Computed values

Pb3As2O8 (C2)
functional: GGA-PBEsol
average volume per atom: 15.2 Å3/atom
measured: Pb3As2O8 (P21/c): volume 15.04 Å³/atom (diffraction)

ZnCl2 (R-3m), at 1 GPa
functional: PET-MAD-S 1.6+D3(BJ) (machine-learned potential)
average volume per atom: 20.3 Å3/atom
measured: ZnCl2 (P21/c) at ambient pressure: volume 25.10 Å³/atom (diffraction)

SrPdGa3 (Cmcm), +1% uniaxial strain along [100]
functional: r²SCAN
average volume per atom: 20.2 Å3/atom

PtPdGeSi (Pmn21)
functional: GGA-PBEsol
average volume per atom: 15.4 Å3/atom